DFT results

[LDA+U] Ca3MnN3 in Cmcm, orthorhombic, point defect C_N (5-fold site), 1/12 substitution: net spin moment of the cell = 0.999 μB, largest spin moment on one atom = 2.069 μB
[DFT (PBEsol)] MgNbPd6 in P4/mmm, tetragonal, point defect Mo_Nb, 1/4 substitution (remark: doubtful): density of states within about 0.4 eV of the Fermi level = 0.524 states/eV per atom
[HSEsol] (10-10)-oriented Y3CuGa2Al3 surface in P-62m, hexagonal, 6.0 Å thick (remark: doubtful: it includes the strain energy of another functional's geometry): surface energy = 1.59 J/m²
[HSE06 hybrid DFT] Ca2Zn2In in P4/mbm, neutral Ca vacancy, 30-atom cell: density of states within about 0.4 eV of the Fermi level = 0.449 states/eV per atom
[HSE12s] TiZnIn2 in P4/mmm, Mn substituting for Ti, 12.5% Mn (remark: doubtful): net spin moment of the cell = 4.164 μB
[r2SCAN meta-GGA] Rb2CaZn2Se2S2 in Cm, monoclinic: volume = 26.7 Å³ per atom
[optB86b-vdW] WMo3Se7Te in P3m1, trigonal, point defect Bi_W, 1/4 substitution (remark: doubtful): net spin moment of the cell = 0.420 μB, largest spin moment on one atom = 0.089 μB
[HSE06 hybrid DFT] AcOCl in P4/nmm, (100) surface, 10.5 Å film: mean distance to the nearest neighbour = 2.653 Å, distance between the film's outermost nuclei = 8.488 Å, shortest distance between two atoms = 2.339 Å
[HSE06 hybrid DFT] (0001)-oriented VSn2 surface in P6422, hexagonal, 9.7 Å thick: net magnetic moment = 0.80 μB per atom
[MACE-MPA-0 (machine-learned potential)] (010)-oriented TlGaO2 surface in Ima2, orthorhombic, 8.0 Å thick: surface energy = 0.59 J/m²
[PET-OMat-S (machine-learned potential)] AuSnSb2 in Cmmm, orthorhombic: bulk modulus = 54 GPa
[DFT (PBEsol)] Ti2InN MAX phase, point defect Gd_In, 1/8 substitution: substitution energy = 1.05 eV
[DFT (PBEsol)] Co2PtNiAl2 in P4mm, (110) surface, 7.9 Å film: net magnetic moment = 0.25 μB per atom
[PET-OMat-S (machine-learned potential)] Sc3Pd2Zn7 in C2/m, monoclinic, point defect Ni_Pd, 1/6 substitution: substitution energy = 0.76 eV
[r2SCAN meta-GGA] YLuTa2O8 in C2, monoclinic, neutral point defect H_i, 24-atom cell, μ_i = μ_i(pure element): formation energy = 2.24 eV
[BEEF-vdW] (010)-oriented HgZn2S3 surface in Fdd2, orthorhombic, 17.6 Å thick (remark: doubtful: it includes the strain energy of another functional's geometry): surface energy = 0.36 J/m²
[HSEsol] YHf5N6 in C2/m, monoclinic: density of states within about 0.4 eV of the Fermi level = 0.234 states/eV per atom
[r2SCAN meta-GGA] Zr3Nb2CN4 in Cm, monoclinic, point defect Ti_Nb (next to 3 C and 3 N), 1/6 substitution: density of states within about 0.4 eV of the Fermi level = 0.341 states/eV per atom
[r2SCAN meta-GGA] Cu3Al4 in R3m, (11-20) surface, 6.8 Å film: work function = 4.29 eV
[DFT (PBEsol)] Rb2NaMnO4 in P21/m, monoclinic: volume = 17.2 Å³ per atom [lab value: volume 17.55 Å³/atom (293 K, diffraction)]
[DFT (PBEsol)] SrCa2Zn2 in I4/mmm, tetragonal, point defect Ni_Zn, doped with 25% nickel: density of states within about 0.4 eV of the Fermi level = 0.888 states/eV per atom
[HISS] AlB2-type MgB2: density of states within about 0.4 eV of the Fermi level = 0.152 states/eV per atom
[DFT-LDA] LiCu3TiTe4 in P-43m, neutral Li-on-Ti antisite, 36-atom cell, from the pure elements (remark: doubtful: it includes the strain energy of another functional's geometry): formation energy = 1.93 eV
[r2SCAN meta-GGA] Zr3C2N, film, in (10-10) orientation,, ~8 Å slab cut parallel to {211} of the cubic parent structure, with O occupying the outermost C sites: density of states within about 0.2 eV of the Fermi level = 0.438 states/eV per atom